Formula  Symmetry  System  Method  Remark  Result  experiment
BaSr3O4  Pm-3m  +2% isotropic strain within the (001) plane  DFT-r2SCAN  -  volume 18.8 Å³ per atom  -
zinc-blende gallium arsenide  -  (110) plane strained biaxially by +2%, remaining dimensions unchanged  ωB97X  -  calculated direct band gap 4.954 eV  unstrained GaAs (cubic, F-43m): band gap = 1.42 eV (direct)
Mg2SeBr2  P-3m1  -  rev-vdW-DF2  -  elastic modulus C13 10.42 GPa; elastic modulus C33 35.31 GPa; elastic modulus C44 8.10 GPa; ν (Hill average) 0.258  -
HfThCl8  I-4m2  -  DFT-r2SCAN  -  E_form -2.23 eV per atom  -
iron diantimonide  Pnnm  -  DFT-PBEsol  -  near-Fermi-level density of states (DOS, window half-width ≈ 0.2 eV) 0.502 states/eV per atom; Hill shear modulus 83.00 GPa; E_Hill 202.4 GPa; ν (Hill average) 0.219; polycrystalline longitudinal elastic wave velocity vl 5.183 km s⁻¹; vt (polycrystal) 3.109 km s⁻¹  -
Ti2Cu4Ni2B  I4/mmm  -  SevenNet-l3i5 (machine-learned potential)  without LO-TO splitting  maximum zone-center phonon frequency (no LO-TO splitting) 588 1/cm  -
gadolinium tantalate  P2/c  -  r²SCAN0  -  net spin moment 1.17 μ_B/atom  GdTaO4 (C2/c): saturation moment per atom = 1.147 μB (powder, saturating magnetisation at 2 K and 9 T)
Ru4NiPd3P4  P-43m  -  WC  doubtful  near-Fermi-level density of states (DOS, window half-width ≈ 0.4 eV) 0.520 states/eV per atom  -
Li3NbO4  I4/mmm  at 6 GPa  DFT-HSE06  -  calculated energy gap 2.63 eV  -
MgPb2Fe2S5  R3m  -  DFT-PBEsol  -  near-Fermi-level density of states (DOS, window half-width ≈ 0.2 eV) 0.734 states/eV per atom; spin polarisation in the vicinity of the Fermi level -75.97 %; highest spin moment of any atom 3.346 μ_B  -
Al3B2As5  R3m  +1.2% biaxial strain in the (10-10) plane  DFT-HSE06  -  calculated direct band gap 1.165 eV; total energy per atom referenced to zero strain 3.527 meV atom⁻¹; mean in-plane stress (negative in compression) 2.426 GPa  -
barium yttrium oxide  Fd-3m  -  LAK  -  hole effective mass (harmonic mean over directions) 1.452 m_0  -